Simulation summary

fergusonite LaNbO4 [C2/c]
functional: DD-r²SCANH
calculated maximum gap around the Fermi energy: 6.385 eV
calculated electronic gap between occupied and empty levels: 6.385 eV
experiment: band gap = 4.35 eV (monoclinic fergusonite, powder, UV-vis diffuse reflectance)

NbVO5 [C2/m, monoclinic], Nb-site Ti (Ti_Nb), sublattice concentration 1/6
functional: rVV10
calculated maximum gap around the Fermi energy: 2.230 eV
calculated electronic gap between occupied and empty levels: 0.000 eV

ordered CdSe0.625Te0.375 [Pm, monoclinic], neutral Te on the Se site (Te_Se) (site 2 of 5), calculated in a cell of 32 atoms
functional: DFT (PBEsol)
calculated maximum gap around the Fermi energy: 0.335 eV
calculated electronic gap between occupied and empty levels: 0.335 eV

rock-salt SrO
functional: PBEsol+SOC
calculated maximum gap around the Fermi energy: 3.132 eV
calculated electronic gap between occupied and empty levels: 3.132 eV
experiment: band gap = 5.8 eV